Calculations on Mn2CoNiO6 (space group No. 146) with r2SCAN+U yield a V/N of 10 Å^3/atom.
With HSE06 with spin-orbit coupling, we obtain for ThCr2Si2-type Zn2BaAs2 a minimum direct gap minus fundamental gap from HSE06 with spin-orbit coupling of 0.47 eV and a SOC-induced band gap narrowing (HSE06) of 0.06 eV.
With r2SCAN, we obtain for CsFeBr2F (space group I4/mmm) a formation energy from the elements of -1.7 eV per atom.
Calculations on Mo5Na2O4N5 (space group No. 123) with PBE yield a bulk modulus K of 204 GPa.
Calculations on Na2SrV3O9 (space group P21/c) with r2SCAN+U yield a density ρ of 3.55 g/cm3 and a formation energy ΔEcp relative to the most competing phases of -2 meV per atom.
Calculations on LiKSe (space group No. 129) with HSE06 yield a computed band gap of 3.5 eV.
Calculations on MnTcSi2 (space group No. 4) with PBEsol yield a computed band gap of 0.0 eV.
With HSE06+D3, we obtain for Tl5Se2Br (space group No. 140) a net magnetic moment μ of 0.0 Bohr magnetons per atom.
With r2SCAN, we obtain for SrCl2O8 (space group No. 2) a density ρ of 3.39 g/cm3, a formation energy ΔEcp relative to the most competing phases of 106 meV per atom and a cohesive energy (E_coh) of 3.16 eV per atom. As measured, SrCl2O8 (phase not stated) has a density of 2.973 g/cm³.
With r2SCAN, we obtain for V3NaSe6 (space group No. 8) (remark: the magnetic order is undecided) a net magnetic moment μ of 0.4 Bohr magnetons per atom.
Calculations on ZnMn (space group No. 98) with r2SCAN yield a density ρ of 7.07 g/cm3, a cohesive energy (E_coh) of 2.38 eV per atom and a N(EF) of 0.604 per eV per atom.
Calculations on AuLaCN2 (space group No. 11) with r2SCAN yield a V/N of 17 Å^3/atom.
With HSE06, we obtain for W2NaRb3O8 (space group No. 164) a net magnetic moment μ of 0.0 Bohr magnetons per atom.
With r2SCAN+rVV10, we obtain for Ti2Os (space group I4/mmm) a minimum swap energy ΔE_swap over pairs of unlike atoms of 0.80 eV.
With r2SCAN, we obtain for Hg4S3 (space group No. 223) a net magnetic moment μ of 0.0 Bohr magnetons per atom.
With r2SCAN, we obtain for V2Ni3 (space group Immm) a net magnetic moment μ of 0.0 Bohr magnetons per atom.
Calculations on Rb3VO8C (space group No. 8) with r2SCAN+rVV10 yield a shear modulus of elasticity of 13 GPa and an E of 34 GPa.
With r2SCAN, we obtain for Al3Zn6Ce (space group No. 65) a density ρ of 5.93 g/cm3, a formation energy ΔEcp relative to the most competing phases of 61 meV per atom, a cohesive energy (E_coh) of 2.55 eV per atom and a N(EF) of 0.34 per eV per atom.
Calculations on Cs2Se (space group No. 62) with r2SCAN yield a net magnetic moment μ of 0.0 Bohr magnetons per atom.
Calculations on CaSrSi (space group No. 62) (temperature: 300, doping: 20) with scattering in proportion to the density of states in r2SCAN with spin-orbit coupling yield a thermopower at 300 K for electron doping of 10²⁰ cm⁻³ in the DOS scattering model of -20 uV/K and a p-type Seebeck coefficient S (10²⁰ cm⁻³, 300 K, DOS-proportional scattering) of 136 uV/K.
With r2SCAN+rVV10, we obtain for half-Heusler ZnLiSb a formation energy from the elements of -0.4 eV per atom.
Calculations on β-TiCl3 with r2SCAN+U yield a V/N of 27 Å^3/atom. When TiCl3 (P63/mcm) is measured, the volume is 24.77 Å³/atom (diffraction).
With r2SCAN+rVV10, we obtain for Cr3COF3 (space group No. 44) a density ρ of 4.70 g/cm3, a formation energy ΔEcp relative to the most competing phases of 183 meV per atom and a cohesive energy (E_coh) of 4.97 eV per atom.
Calculations on Sc4YSi3 (space group No. 1) with PBE yield a net magnetic moment μ of 0.0 Bohr magnetons per atom.
Calculations on IrCs2O3 (space group No. 71) with r2SCAN+rVV10 yield a bulk modulus K of 53 GPa.
With r2SCAN, we obtain for Cs2TaNbO6 (space group C2/m) a bulk modulus K of 67 GPa.
With r2SCAN, we obtain for PuFeH8 (space group Fm-3m) a highest magnetic moment on any atom of 4.89 μB, a μ_0M_s of 0.00 T, a magnitude of the spin polarisation P at the Fermi energy of 0.0 % and a magnetic energy difference ΔE = E_other − EFM (lowest-energy other order) of -30 meV per magnetic atom.
Calculations on TlCl3 (space group No. 15) with r2SCAN yield a computed band gap of 2.4 eV.
With PBE+D3, we obtain for C7H5N3S2 (space group No. 1) a computed band gap of 2.9 eV.
Calculations on MnHfN2 (space group P3m1) with r2SCAN+rVV10 yield a computed direct band gap of 1.42 eV.
Calculations on Mg(IO3)2 (space group P3) with HSE06+D3 yield a computed band gap of 4.9 eV.
Calculations on AlZnLi3S4 (space group No. 4) with r2SCANh yield a computed direct band gap of 4.81 eV, a density ρ of 2.41 g/cm3 and a formation energy ΔEcp relative to the most competing phases of 38 meV per atom.